First-principles data

| crystal | space group | case | theory | result | observed |
|---|---|---|---|---|---|
| AgBi₃Ge₆O₁₈ | P1, No. 1 | - | r²SCAN | shear modulus μ 28 GPa; elastic modulus 68 GPa | - |
| Zr4SiN2 | Cmcm | interstitial O | r²SCAN | binding energy for single-O insertion 3.87 eV; lattice volume expansion due to a single oxygen interstitial 7.3 Å^3; O-induced change in net cell magnetic moment (one atom added) 0.00 μ_B | - |
| Pr₂PtO₄ | I4/mmm, No. 139 | - | r²SCAN | crystallographic density D_x 8.77 g/cm3; energy relative to the most stable decomposition products 66 meV/atom | - |
| Ca3Ti2O7 | Cmc21 | - | PBE0 | calculated smallest direct band-gap energy E_g,dir 4.92 eV; crystallographic density D_x 3.83 g/cm3; energy relative to the most stable decomposition products 24 meV/atom | band gap = 3.94 eV (single crystal, 300 K, optical absorption), density = 3.75 g/cm³ (annealed at 1200 C) |
| Ir2Pd | P-3m1 | - | r²SCAN | atomic volume 14.4 A^3/atom | - |
| CaBiTaO₅ | P2₁/c, No. 14 | - | HSE | atomic volume 13.5 A^3/atom | - |
| Sm₃WO₇(011) surface | C222₁, No. 20 | - | r²SCAN | surface energy per unit area 0.90 J/m2 | - |
| Fe₇Al₃ | C2/m, No. 12 | - | r²SCAN | crystallographic density D_x 6.36 g/cm3; energy relative to the most stable decomposition products 36 meV/atom; energy of cohesion 4.52 eV/atom; N(E_F) 0.41 per eV per atom | - |
| orthorhombic CaHfO₃ | - | - | PBE0 | E_g (PBE0) 6.90 eV | - |
| ScFe₂BC | Cmcm, No. 63 | - | r²SCAN | B_0 185 GPa | - |
| NbIrZn(101̄0) surface | P6̄2m, No. 189 | - | RPA, on RPBE's structures | RPA adsorption energy of CO -2.00 eV | - |
| ZrMoMn | Imma, No. 74 | - | r²SCAN | atomic volume 16.9 A^3/atom | - |